DFT results

* Zr3In2Ga [P4/mmm]: r2SCAN meta-GGA calculated bandgap 0.0 eV
* alpha-PbO2-type SnO2 [Pbcn], +2.4% biaxial strain in the (001) plane: HSE12 calculated bandgap 3.3 eV [expt.: SnO2 (Pbcn): band gap = 3.74 eV (film, optical transmission)]
* NiCuRh4La2B2 [I4/mmm]: r2SCAN meta-GGA calculated bandgap 0.0 eV
* magnesium zinc telluride MgZn5Te6 [P3m1]: DFT (PBEsol) calculated bandgap 1.3 eV
* Mg3Ga3Si2TaO14 [P321]: WC calculated bandgap 3.6 eV
* Zn3MgSi2O8 [Cm]: HSE06 hybrid DFT calculated bandgap 4.6 eV
* cesium magnesium hydride Cs2MgH4 [I4/mmm], +2.4% biaxial strain in (100), no Poisson relaxation: HSE06 hybrid DFT calculated bandgap 3.9 eV
* lanthanum telluride La5Te [P4/mmm], lattice parameters set to Y5Te values: HISS calculated bandgap 0.0 eV